Simulation summary

Formula	Symmetry	System	Theory	Remark	Mean atomic volume [A^3/atom]	lab value
monoclinic Hf<sub>3</sub>Zr<sub>2</sub>C<sub>4</sub>N	Cm, no. 8	-2% (100) biaxial strain	GGA-PBEsol	-	11.9	-
tetragonal NaInTe<sub>2</sub>	I4/mcm, no. 140	-	r²SCAN	-	31.8	volume = 31.53 Å³/atom (diffraction)
monoclinic ordered Cd<sub>0.8</sub>Hg<sub>0.2</sub>S	Cm, no. 8	-	vdW-DF-C09	-	24.6	-
rhombohedral Pb<sub>2</sub>SnTiO<sub>6</sub>	R3m, no. 160	-	MACE-MPA-0 (machine-learned potential)	-	13.5	-
ZnS	P3m1	-	DFT-LDA	-	22.7	ZnS (P63mc): volume = 19.81 Å³/atom (diffraction)
Ga3AlAs4	P3m1	-	DFT-LDA	-	22.2	-
monoclinic CuGaSSe	Cc, no. 9	-	GGA-PBE	-	21.1	-
CdSnN2	P3m1	at 3 GPa	r²SCAN	-	15.5	-
rhombohedral CoAl<sub>5</sub>	R-3c, no. 167	-	GGA-PBE	-	14.6	-
AgMnO2	Cmcm	+3% biaxial strain in the (001) plane	MACE-MPA-0 (machine-learned potential)	-	14.1	-
hexagonal Ni<sub>2</sub>SbBr	P-6m2, no. 187	-	GGA-PBE	-	18.4	-
A15 Nb<sub>3</sub>Ga	-	-	GGA-PBEsol	-	16.7	volume = 17.21 Å³/atom (diffraction)
trigonal ordered Cd<sub>0.5</sub>Zn<sub>0.5</sub>Te	P3m1, no. 156	-1% (0001) biaxial strain	r²SCAN	-	31.4	-
CuGaSiO₄	Cc	(001)-plane biaxial strain: +0.5%	GGA-PBE	-	11.9	-
orthorhombic PbSnO<sub>2</sub>	Cmc2<sub>1</sub>, no. 36	external pressure of 4.5 GPa	DFT-LDA	-	15.6	-
hexagonal Tl<sub>3</sub>Mg	P6<sub>3</sub>/mmc, no. 194	uniaxial strain ε = +3% along [11-20]	DFT-LDA	-	25.2	-
TiZrSi2O8	I-4m2	-	MACE-MPA-0 (machine-learned potential)	-	10.7	-
2H-carborundum	-	uniaxial strain ε = -1.2% along [1-100]	EDIP (force field)	-	10.3	unstrained SiC (P63mc): volume = 10.34 Å³/atom (diffraction)
orthorhombic InGaAsBi	Pmm2, no. 25	-	PET-OMat-S (machine-learned potential)	-	31.6	-
orthorhombic magnesium silicon nitride	-	+3% (010) biaxial strain	PET-OMat-S (machine-learned potential)	-	11.3	-
Na2SnWO6	R-3	-	PET-OMAD-S (machine-learned potential)	-	11.8	-
Y2TaNbO8	P2	-	GGA-PBE	-	12.5	-
tetragonal AgCu	P4/mmm, no. 123	uniaxial strain ε = +1.5% along [001]	PET-OMAD-S (machine-learned potential)	-	14.1	-
hexagonal TaSiC<sub>2</sub>	P6<sub>3</sub>mc, no. 186	+2.4% (0001) biaxial strain	SevenNet-0 (machine-learned potential)	doubtful: it relaxed to a cell whose proportions differ from the given one's by over 8%	12.2	-
CsRbNiF6	F-43m	-	GGA-PBE	-	19.9	-
cubic Li<sub>2</sub>MgSn	Fm-3m, no. 225	-	GGA-PBE	-	18.6	-
tetragonal Sr<sub>2</sub>BiNbO<sub>6</sub>	P4/mmm, no. 123	-	GGA-PBEsol	-	15.0	-
monoclinic ordered ZnSn<sub>0.5</sub>Ge<sub>0.5</sub>N<sub>2</sub>	Pc, no. 7	-	PET-OMat-S (machine-learned potential)	-	12.8	-
InSc3N4	Pmm2	+2% biaxial strain in the (001) plane	MACE-MPA-0+D3(BJ) (machine-learned potential)	-	13.7	-
Mo2Co	Fm-3m	-	GGA-PBEsol	-	15.2	-
CrMoO6	P4mm	-	PET-OMAD-S (machine-learned potential)	-	13.6	-
cubic barium metatitanate	-	-	GGA-PBEsol	-	12.5	volume = 12.86 Å³/atom (diffraction)